DFT results

Within PET-MAD-S 1.6+D3(BJ) (machine-learned potential), YGa2AlN4 (Pm) is found to have a Hill shear modulus of 64.47 GPa, a polycrystalline Young's modulus (Hill) of 170.7 GPa and a maximum phonon frequency at Γ (simulation cell) of 777.3 cm^-1.
monoclinic Y2TaNbO8 (C2) was studied in MACE-MPA-0 (machine-learned potential), where its Hill shear modulus equals 62.63 GPa, its polycrystalline Young's modulus (Hill) equals 163.7 GPa, its maximum phonon frequency at Γ (simulation cell) equals 774.5 cm^-1, its mixing energy relative to YTaO4 and YNbO4 in the C2/c structure equals 0.605 meV/atom, its ν_VRH equals 0.307 and its polycrystalline longitudinal sound velocity equals 5.979 km s⁻¹.
Within PET-OMAD-S (machine-learned potential), trigonal MoSiC2 (P3m1) is found to have a Hill shear modulus of 70.12 GPa, a polycrystalline Young's modulus (Hill) of 189.9 GPa, an elastic modulus C11 of 318.0 GPa, an elastic modulus C12 of 135.7 GPa, an elastic modulus C13 of 156.0 GPa and an elastic modulus C33 of 449.5 GPa.
cubic Pb4SeS3 (Pm-3m) was studied in PET-OMAD-S (machine-learned potential), where its Hill shear modulus equals 24.62 GPa, its polycrystalline Young's modulus (Hill) equals 63.99 GPa, its mixing energy relative to PbSe and PbS in the Fm-3m structure equals 8.498 meV/atom, its ν_VRH equals 0.300, its polycrystalline longitudinal sound velocity equals 3.304 km s⁻¹ and its v_t (polycrystal) equals 1.767 km s⁻¹.
Within LDA, trigonal Cd2HgSeTe2 (P3m1) (remark: doubtful) is found to have a Hill shear modulus of 13.94 GPa, a polycrystalline Young's modulus (Hill) of 38.14 GPa, an elastic modulus C11 of 70.31 GPa, an elastic modulus C12 of 40.81 GPa, an elastic modulus C13 of 33.64 GPa and an elastic modulus C33 of 76.75 GPa.
tetragonal PtAu (P4/mmm) was studied in EAM (force field), where its Hill shear modulus equals 40.98 GPa, its polycrystalline Young's modulus (Hill) equals 115.0 GPa, its alloy formation energy referenced to the Fm-3m phases of platinum and gold equals 47.12 meV/atom, its ν_VRH equals 0.403, its polycrystalline longitudinal sound velocity equals 3.634 km s⁻¹ and its v_t (polycrystal) equals 1.465 km s⁻¹.
tetragonal B2PN (P-4m2) was studied in LDA, where its Hill shear modulus equals 227.0 GPa and its polycrystalline Young's modulus (Hill) equals 516.4 GPa.
Within PET-OMat-S (machine-learned potential), MnFe2Pt4Ni5 (P4mm) is found to have a Hill shear modulus of 98.47 GPa, a polycrystalline Young's modulus (Hill) of 250.3 GPa, an elastic modulus C11 of 279.8 GPa, an elastic modulus C12 of 136.2 GPa, an elastic modulus C13 of 142.0 GPa and an elastic modulus C33 of 241.8 GPa.
monoclinic Be6TeS5 (Cm) was studied in PBEsol, where its Hill shear modulus equals 60.05 GPa, its polycrystalline Young's modulus (Hill) equals 146.7 GPa, its maximum phonon frequency at Γ (simulation cell) equals 599.7 cm^-1, its mixing energy relative to BeS and BeTe in the F-43m structure equals 50.35 meV/atom, its ν_VRH equals 0.222 and its polycrystalline longitudinal sound velocity equals 7.383 km s⁻¹.
Within PBEsol, monoclinic GaIn2B5N8 (Pm) is found to have a Hill shear modulus of 73.77 GPa, a polycrystalline Young's modulus (Hill) of 196.7 GPa, a maximum phonon frequency at Γ (simulation cell) of 1222 cm^-1, a ν_VRH of 0.333, a polycrystalline longitudinal sound velocity of 7.507 km s⁻¹ and a v_t (polycrystal) of 3.757 km s⁻¹.
Within PBE, tetragonal Hf2CN (P4/mmm) is found to have a Hill shear modulus of 197.3 GPa, a polycrystalline Young's modulus (Hill) of 470.8 GPa, a ν_VRH of 0.193, a polycrystalline longitudinal sound velocity of 6.295 km s⁻¹, a v_t (polycrystal) of 3.882 km s⁻¹ and an elastic Debye temperature θ_D of 554.7 K.
orthorhombic SnSi3GeC5 (C222_1) was studied in GFN1-xTB (tight binding), where its Hill shear modulus equals 115.5 GPa, its polycrystalline Young's modulus (Hill) equals 288.1 GPa, its maximum phonon frequency at Γ (simulation cell) equals 807.7 cm^-1, its mixing energy relative to SnSi4C5 and SnGe4C5 in the I-4m2 structure equals -50.71 meV/atom, its ν_VRH equals 0.247 and its estimated Vickers hardness (empirical correlation) equals 17.45 GPa.
trigonal PtNiAl3 (P3m1) was studied in MACE-MPA-0 (machine-learned potential), where its Hill shear modulus equals 75.24 GPa, its polycrystalline Young's modulus (Hill) equals 192.9 GPa, its elastic modulus C11 equals 226.9 GPa, its elastic modulus C12 equals 95.38 GPa, its elastic modulus C13 equals 97.33 GPa and its elastic modulus C33 equals 304.1 GPa.
Within CHGNet 0.3.0 (machine-learned potential), zinc-blende GaAs (F-43m) is found to have a Hill shear modulus of 7.00 GPa, a polycrystalline Young's modulus (Hill) of 17.95 GPa, an elastic modulus C11 of 22.33 GPa, an elastic modulus C12 of 9.47 GPa, an elastic modulus C44 of 7.41 GPa and a ν_VRH of 0.282. In experiments on GaAs (F-43m), the shear modulus is 46.6 GPa, the Young's modulus is 118 GPa, the C11 is 118 GPa (zincblende), the C12 is 53.8 GPa (cubic, single crystal), the C44 is 59.4 GPa (zinc blende) and the Poisson's ratio is 0.244 (isotropic average of measured elastic constants).
Within MACE-MPA-0 (machine-learned potential), MoCoAl10 (R-3) is found to have a Hill shear modulus of 49.94 GPa, a polycrystalline Young's modulus (Hill) of 131.5 GPa, an elastic modulus C11 of 178.7 GPa, an elastic modulus C12 of 80.53 GPa, an elastic modulus C13 of 87.29 GPa and an elastic modulus C33 of 210.4 GPa.
tetragonal Sr2CaPbO (P4/mmm) was studied in PBEsol (remark: doubtful), where its Hill shear modulus equals 38.45 GPa, its polycrystalline Young's modulus (Hill) equals 91.58 GPa, its ν_VRH equals 0.191, its polycrystalline longitudinal sound velocity equals 4.190 km s⁻¹, its v_t (polycrystal) equals 2.590 km s⁻¹ and its elastic Debye temperature θ_D equals 289.3 K.